DFT results

As measured, LiGaTe2 (I-42d) has a band gap of 2.31 eV (chalcopyrite). Within PBE0, chalcopyrite LiGaTe2 (I-42d) is found to have a theoretical band gap of 3.18 eV.
C2 Si1 Ti1 (P4̄m2) was studied in HSEsol, where its theoretical band gap equals 1.54 eV.
Within DFT-r2SCAN, L10 NiZn is found to have a theoretical band gap of 0.00 eV.
Measurements on Ga0.5In0.5P (alloy, F-43m) find a band gap of 1.9 eV (298 K, direct, random alloy (disordered Ga/In)). Within GW (G0W0@PBE), CuAu-ordered InGaP₂ (P4̄m2) is found to have a theoretical band gap of 1.61 eV.
Ag1 Al2 La1 (P4/nmm) was studied in PBEsol+SOC, where its theoretical band gap equals 0.00 eV.
rorisite (CaFCl) (+1.5% isotropic strain within the (001) plane) was studied in HSE06@PBE, where its theoretical band gap equals 7.34 eV.
B1 MgS was studied in HSE06@PBE, where its theoretical band gap equals 3.88 eV.
Fe1 Nb4 Ru3 Sb4 (P4̄3m) was studied in DFT-PBEsol, where its theoretical band gap equals 0.22 eV.
As measured, Nb3 Rh1 (Pm-3n) has a band gap of 0 eV (a metal, no gap). Nb3 Rh1 (Pm3̄n) was studied in DFT-r2SCAN, where its theoretical band gap equals 0.00 eV.
Within PBE0@PBE, Hf1 Pt1 Si1 (F4̄3m) (+1.5% biaxial strain parallel to (111), zero out-of-plane strain) is found to have a theoretical band gap of 2.04 eV.
C1 Hf1 N1 Ti1 (P4/mmm) was studied in DFT (LDA), where its theoretical band gap equals 0.00 eV.
Ga1 In2 N3 (P3̄m1) (constrained to the Sc₂GaN₃ lattice) was studied in DFT-r2SCAN, where its theoretical band gap equals 1.45 eV.